Compound & Symmetry & System & Theory & Remark & Result & experiment \\
\hline
silver lead tin chloride Ag$_{2}$PbSnCl$_{6}$ & R3 & zinc atom occupying a silver lattice site (site 2 of 2), 12.5% Zn doping & HSE & - & calculated largest E$_{g}$ near the Fermi energy 3.851 eV; calculated HOMO-LUMO gap 0.000 eV & - \\
β-TaNO & P2$_{1}$/c & tellurium atom occupying a tantalum lattice site, 6.25% Te doping & HSE & - & calculated largest E$_{g}$ near the Fermi energy 1.811 eV; calculated HOMO-LUMO gap 0.000 eV & undoped TaNO (P21/c): band gap = 2.29 eV \\
lanthanum iron aluminum oxide La$_{2}$FeAlO$_{6}$ & C2/m & cadmium atom occupying an iron lattice site, 1/4 substitution & DD-r²SCANH & not the ground state & calculated largest E$_{g}$ near the Fermi energy 1.933 eV; calculated HOMO-LUMO gap 1.933 eV; cell spin magnetic moment 14 μ_B; largest local magnetic moment (spin contribution) 4.162 μ_B & - \\
chalcostibite copper antimony disulfide & - & - & B3PW91 & - & calculated largest E$_{g}$ near the Fermi energy 1.977 eV; calculated HOMO-LUMO gap 1.977 eV & band gap = 1.5 eV (approximate) \\
W2Se3Te & P-6m2 & - & evGW0@PBEsol & - & calculated largest E$_{g}$ near the Fermi energy 1.205 eV; calculated HOMO-LUMO gap 1.205 eV & - \\
alpha-SrCN2 & Pnma & Se substituting for N (site 1 of 2), 1 in 16 & HSE & - & calculated largest E$_{g}$ near the Fermi energy 2.184 eV; calculated HOMO-LUMO gap 2.184 eV; cell spin magnetic moment 1 μ_B; largest local magnetic moment (spin contribution) 0.138 μ_B & - \\
BaHfN2 & P4/nmm & - & LDA & - & calculated largest E$_{g}$ near the Fermi energy 1.155 eV; calculated HOMO-LUMO gap 1.155 eV & band gap = 2.17 eV (polycrystal, optical absorption edge) \\
orthorhombic strontium zirconate & Pnma & - & ωB97X & - & calculated largest E$_{g}$ near the Fermi energy 10.53 eV; calculated HOMO-LUMO gap 10.53 eV & - \\
ordered Hf$_{0.5}$Zr$_{0.25}$Ti$_{0.25}$O$_{2}$ & P-42m & vanadium atom occupying a titanium lattice site, 1/4 substitution & HISS & - & calculated largest E$_{g}$ near the Fermi energy 4.060 eV; calculated HOMO-LUMO gap 4.060 eV; cell spin magnetic moment 1 μ_B; largest local magnetic moment (spin contribution) 0.835 μ_B & - \\
Si$_{3}$C & R3 & - & DD-r²SCANH & - & calculated largest E$_{g}$ near the Fermi energy 1.198 eV; calculated HOMO-LUMO gap 1.198 eV & - \\
Rb$_{4}$Sr$_{8}$Bi$_{4}$O$_{19}$F & Fmmm & - & TPSSh & - & calculated largest E$_{g}$ near the Fermi energy 1.719 eV; calculated HOMO-LUMO gap 0.000 eV & - \\
hafnium disulfide & I4$_{1}$/amd & phosphorus atom occupying a sulfur lattice site, 1/16 substitution & HSE & doubtful: a missing or small moment may come from starting with too little spin, or none & calculated largest E$_{g}$ near the Fermi energy 0.704 eV; calculated HOMO-LUMO gap 0.000 eV; cell spin magnetic moment 0.000 μ_B; largest local magnetic moment (spin contribution) 0.000 μ_B & undoped HfS2 (C6): band gap = 1.96 eV (indirect) \\
ordered Mg$_{0.5}$Cd$_{0.5}$S$_{0.5}$Te$_{0.5}$ & I2$_{1}$2$_{1}$2$_{1}$ & chlorine atom occupying a sulfur lattice site, 1/8 substitution & HSE & - & calculated largest E$_{g}$ near the Fermi energy 1.947 eV; calculated HOMO-LUMO gap 0.000 eV & - \\
ZrSe$_{2}$Br$_{2}$ & C2/m & - & BEEF-vdW & - & calculated largest E$_{g}$ near the Fermi energy 1.322 eV; calculated HOMO-LUMO gap 1.322 eV & - \\
ordered Cd$_{0.8}$Hg$_{0.2}$S$_{0.8}$Se$_{0.2}$ & P1 & arsenic atom occupying a sulfur lattice site (site 4 of 4), 1/16 substitution & HSE & - & calculated largest E$_{g}$ near the Fermi energy 1.177 eV & - \\
InAl$_{2}$PAs$_{2}$ & P3m1 & tin atom occupying an aluminum lattice site (site 4 of 4), 1/16 substitution & HSE & - & calculated largest E$_{g}$ near the Fermi energy 0.335 eV; calculated HOMO-LUMO gap 0.000 eV & - \\